First-principles data

Within r²SCAN+D4, In_Ag in AgNCO (space group R-3) (16.7% In doping) is found to have a calculated widest DOS gap near the Fermi level EF of 2.938 eV and a calculated occupied-unoccupied gap of 2.938 eV.

Within DFT (PBEsol), VO2 (space group Cmcm) is found to have a V/N of 11.5 Å3/atom. When VO2 (P21/c) is measured, the volume is 9.84 Å³/atom (diffraction).

Within MVS, neutral V_O (2-fold site) in LiCa2ReO6 (space group C2/m) (supercell of 40 atoms) is found to have a net spin magnetisation per cell of 0.000 μ_B and a largest local magnetic moment (spin contribution) of 0.686 μ_B.

Re_V in A15 V3Ge (1 out of 24) was studied in DFT-LDA (remark: doubtful: it includes the strain energy of another functional's geometry), where its substitution energy equals -0.30 eV.